Computed values

formula & symmetry & functional & atomic volume [Å³/atom] & experiment \\
\hline
Ag2ZnSnTe4 & I-4 & r2SCAN+rVV10 & 31.6 & - \\
Y2Ni2Pb & Cmmm & r2SCAN & 20.8 & - \\
Cu3Ge3Si5As9 & Pmm2 & r2SCAN & 21.1 & - \\
CsI & P63/mmc & PBE & 162.6 & CsI (Pm-3m): volume = 47.62 Å³/atom (diffraction) \\